First-principles data

When AlFe2SbY2 (space group Amm2, no. 38) is calculated with SevenNet-l3i5 (machine-learned potential) (remark: without LO-TO splitting), the highest phonon wavenumber at q = 0 (without LO–TO splitting) is 328 1/cm. We ran DFT (LDA) on C3Ge2Si3Sn2 (space group R3m, no. 160) and found that its electronic density of states near the Fermi level (within about 0.2 eV) is 0.170 states/eV per atom. When rocksalt hafnium mononitride is calculated with DFT-PBEsol, the a is 4.507 Å, the volumetric mass density is 13.97 g/cm^3 and the mean nearest-neighbour distance is 2.253 Å. Measurements on it find a = 4.52 Å (experimental value quoted from Structure Reports) and a density of 14 g/cm³. When lead zirconate titanate 50/50 (Pb2ZrTiO6) (space group Pmm2, no. 25) (uniaxial strain ε = +1.5% along [100]) is calculated with SevenNet-0 (machine-learned potential), the mean atomic volume is 14 Å3/atom.